α-Ce3Al: theory against experiment

Density: calculated: r²SCAN 7.03 g/cm³; PBE 7.203 g/cm³ | expt.: 6.342 g/cm³ (hexagonal, X-ray density)
Lattice constant c: calculated: BEEF-vdW 5.398 Å; HSE06 5.453 Å; PBEsol 5.277 Å; PBE 5.3 Å; HSEsol 5.376 Å; LDA 5.177 Å; r2SCAN+rVV10 5.283 Å; revTPSS 5.26 Å; AM05 5.272 Å; vdW-DF2 5.554 Å; optB88-vdW 5.256 Å; PBE0 5.442 Å; RPBE 5.382 Å; r²SCAN 5.335 Å | expt.: 5.462 Å (α, A3); 5.45 Å (hexagonal); 5.451 Å (α, hexagonal)
Band gap: calculated: r²SCAN 0.00 eV; PBEsol 0.00 eV; PBE 0.00 eV | expt.: 0 eV (α, Ni3Sn type, a metal, no gap)
Formation energy: calculated: PBEsol -0.122 eV/atom; PBE+D3 -0.119 eV/atom; PBE -0.159 eV/atom; LDA -0.1 eV/atom; r²SCAN -0.212 eV/atom; PET-OMat-S (machine-learned potential) -0.155 eV/atom; PBE0 -0.316 eV/atom; SCAN -0.231 eV/atom; r2SCANh -0.348 eV/atom; vdW-DF2 -0.212 eV/atom; BLYP -0.188 eV/atom; revTPSS -0.134 eV/atom; HSE06 -0.303 eV/atom; r2SCAN+D4 -0.202 eV/atom | expt.: -22 kcal/mol, or -0.239 eV/atom (formation enthalpy, 298 K); -110 kJ/mol, or -0.28 eV per atom (formation enthalpy, give or take 0.02, at 300 K, by direct isoperibol calorimetry); -108 kJ/mol, or -0.2798 eV/atom (formation enthalpy, powder, 300 K, direct isoperibol calorimetry)
Volume: calculated: PBE0 30.24 Å³/atom; MS2 25.64 Å³/atom; HSE06 30.18 Å³/atom; optB86b-vdW 24.96 Å³/atom; r2SCAN+D3 25.56 Å³/atom; PBE+D3 24.04 Å³/atom; revPBE+D3 23.46 Å³/atom; PBEsol 24.52 Å³/atom; r²SCAN 26.43 Å³/atom; PBE 25.78 Å³/atom; revTPSS 24.74 Å³/atom; LDA 23.64 Å³/atom; BLYP 28.3 Å³/atom; AM05 24.55 Å³/atom | expt.: 29.27 Å³/atom (diffraction)
Lattice constant a: calculated: LDA 6.495 Å; revTPSS 6.591 Å; PBEsol 6.551 Å; PBE 6.702 Å; PBE0 7.165 Å; r2SCAN+rVV10 6.71 Å; HSE06 7.151 Å; r²SCAN 6.764 Å; B3LYP 7.289 Å; revPBE 6.773 Å; PBE+D3 6.61 Å; r2SCAN+D4 6.733 Å; LAK 7.089 Å; MS2 6.69 Å | expt.: 7 Å (polycrystal, X-ray diffraction); 7.04 Å (α, hexagonal); 7.05 Å (α, A3)